Simulation summary

SevenNet-0+D3(BJ) (machine-learned potential) predicts that high quartz (SiO2) has a relative energy vs. the P1 polymorph of -50.92 meV atom⁻¹.
GGA-PBEsol predicts that rhombohedral LiMnF3 (space group R-3) (-0.5% biaxial strain in the (11-20) plane) has an average volume per atom of 10.9 Å^3/atom.
vdW-DF-C09 predicts that cubic AgNbO3 has a calculated lowest direct band-gap energy E_dir of 1.518 eV. Experiment gives AgNbO3 (Pbcm) a band gap of 2.8 eV (polycrystal, UV-vis absorption).
DFT-LDA gives a 2D form of WReO6 (remark: doubtful) an electronic DOS in a window of about ±0.2 eV centered on the Fermi energy of 0.272 states/eV per atom.
GGA-PBEsol gives a 2D form of In2Ga2SSe3 (-0.75% biaxial strain in its plane) (remark: doubtful) an EA of 4.16 eV.
HSE06@PBE gives monoclinic Ge3Si3N8 (space group C2) (-1% biaxial strain in the (010) plane) a calculated electronic band gap of 4.31 eV.
DFT-LDA predicts that a sheet of HfTiS6 (remark: doubtful) has an EA of 5.46 eV.
GGA-PBEsol predicts that AlB2-type YB2 has an average volume per atom of 11.8 Å^3/atom. As measured, YB2 (P6/mmm) has a volume of 12.12 Å³/atom (diffraction).
GGA-PBE predicts that InSb (space group P4/mmm) (remark: doubtful) has an electronic DOS in a window of about ±0.2 eV centered on the Fermi energy of 0.543 states/eV per atom and an average band velocity magnitude at EF of 10.45 10⁵ m/s.
PBE+D3 predicts that rhombohedral KO3Br (space group R3m) (-3% biaxial strain in the (0001) plane) has a hole eff. mass (directional harmonic avg.) of 1.301 m₀, a ΔE vs. the undeformed cell of 5.089 meV atom⁻¹ and a half-trace of the in-plane stress tensor (compression negative) of -1.508 GPa.
r²SCAN predicts that tetragonal Pb2HgSn2Te5 (space group P4mm) has an a-axis length of 4.448 Å, a unit-cell parameter c of 16.05 Å, a calculated density of 7.793 g cm⁻³, an average nearest-neighbour interatomic distance of 3.099 Å, a minimum distance from Pb to its nearest neighbors of 3.091 Å and a longest Pb–X distance (X = first-shell neighbor) of 3.522 Å.
GLLB-SC gives a 2D form of PtZrTiS6 (+1.5% biaxial strain in its plane) an average electron effective mass of 1.14 m₀.
r²SCAN gives tetragonal Pb2TiSnO6 (space group I4mm) (-0.8% biaxial strain in the (001) plane) a hole eff. mass (directional harmonic avg.) of 0.628 m₀, a ΔE vs. the undeformed cell of 1.538 meV atom⁻¹ and a half-trace of the in-plane stress tensor (compression negative) of -2.119 GPa.
TPSS gives hexagonal WP (space group P-6m2) (at 2.5 GPa) an electronic DOS in a window of about ±0.2 eV centered on the Fermi energy of 0.378 states/eV per atom and an average band velocity magnitude at EF of 6.908 10⁵ m/s.
GGA-PBEsol predicts that trigonal Mg2CdZnSe4 (space group P3m1) has a min. optical phonon freq. at Γ (imag. as negative) of 32.36 cm^-1.
r2SCAN+D3(BJ) predicts that orthorhombic Cs3RbF4 (space group Cmmm) (remark: doubtful: it includes the strain energy of another functional's geometry) has an enthalpy of formation of -2.89 eV per atom.
GGA-PBE predicts that MoPtSe4 (space group P2/m) (remark: doubtful: it includes the strain energy of another functional's geometry) has an enthalpy of formation of -0.25 eV per atom.
r²SCAN predicts that Ti3Mn3InP (space group Amm2) (remark: doubtful) has an electronic DOS in a window of about ±0.2 eV centered on the Fermi energy of 0.704 states/eV per atom, a degree of spin polarisation around EF of -26.07 % and a max. atomic spin moment ms of 2.634 μ_B.
GGA-PBE predicts that Eu2SeTe (space group R-3m) (-0.8% biaxial strain in the (0001) plane) (remark: doubtful) has an electronic DOS in a window of about ±0.2 eV centered on the Fermi energy of 0.642 states/eV per atom and a degree of spin polarisation around EF of 85.54 %.
rev-vdW-DF2 gives trigonal ReMoSe4 (space group P-3m1) (on the lattice of SnMoSe4) an average nearest-neighbour interatomic distance of 2.569 Å and a ⟨dNN⟩ (Re site, 6-fold coordination) of 2.546 Å.
PET-OMat-S+D3(BJ) (machine-learned potential) predicts that trigonal ScCuTe2 (space group P3m1) (+2% uniaxial strain along [11-20]) has a ΔE vs. the undeformed cell of 1.825 meV atom⁻¹ and a longitudinal stress in uniaxial tension (+) or compression (−) of 1.190 GPa.
r²SCAN predicts that trigonal Se (space group P3221) (remark: without LO-TO splitting) has a highest Γ-point phonon frequency of 245 cm^-1. As measured, it has a highest zone-centre phonon of 237 cm⁻¹ (trigonal, A1 Raman).
GGA-PBEsol gives rhombohedral CdZnTe2 (space group R3m) (-2.25% biaxial strain in the (0001) plane, other dimensions held) a ΔE vs. the undeformed cell of 10.59 meV atom⁻¹ and a half-trace of the in-plane stress tensor (compression negative) of -2.522 GPa.
r2SCAN+D3(BJ) predicts that trigonal Ga4TeSe3 (space group P3m1) has an average electron effective mass of 0.15 m₀.